PbS4Si (#82), constrained to the GeSiS4 lattice | PBEsol (remark: without LO-TO splitting) | maximum zone-center phonon frequency (no LO-TO splitting) 550 cm⁻¹
ScGa2BP4 (Pm) | PBE0 | calculated bandgap energy 2.17 eV
ordered CdS0.5Te0.5 (#115), biaxially strained by +0.5% in the (110) plane | PBE | lattice parameter along the a axis 4.442 Å | c lattice constant 6.284 Å | crystal density 5.150 g/cm³ | mean NN distance 2.672 Å | distance from sulfur to the closest atom in its first coordination shell 2.620 Å | longest S bond length in the first coordination shell 2.620 Å
In2BAlAs4 (P3m1) | PBE (remark: doubtful: it includes the strain energy of another functional's geometry) | E_form 0.01 eV/atom
CoO3Sb (#99), +1.6% biaxial strain in (001), no Poisson relaxation | rev-vdW-DF2 | calculated bandgap energy 0.74 eV
B1 aluminium nitride, biaxially strained by -1% in the (001) plane | PBEsol+D3(BJ) | volume 8.1 Å³/atom; vs expt.: unstrained AlN (P63mc): volume = 10.43 Å³/atom (diffraction)
rock-salt InP (Fm-3m) | PBEsol | crystal density 5.959 g/cm³ | mean NN distance 2.728 Å | lattice parameter along the a axis 5.457 Å | mean bond length between the P site and its 8 nearest neighbours 3.011 Å; vs expt.: InP (cubic, F-43m): density = 4.81 g/cm³ (300 K)
InGa3Se4 (P3m1), -2% biaxial strain in the (0001) plane | r2SCAN+rVV10 | volume 25.0 Å³/atom